[PBEsol] Rb4NaLiB2P4 (No. 8): volume = 27.2 Å³/atom
[PET-OMat-S (machine-learned potential)] ScSb (P63/mmc): volume = 26.2 Å³/atom [experimental value: ScSb (Fm-3m): volume 24.87 Å³/atom (diffraction)]
[PBEsol+DMFT] Hf2FePdP2 (No. 115): calculated band gap = 0.57 eV
[LAK] Tl3AsS3 (No. 160), +1.6% biaxial (0001) strain at constant perpendicular cell length: calculated smallest direct gap = 1.961 eV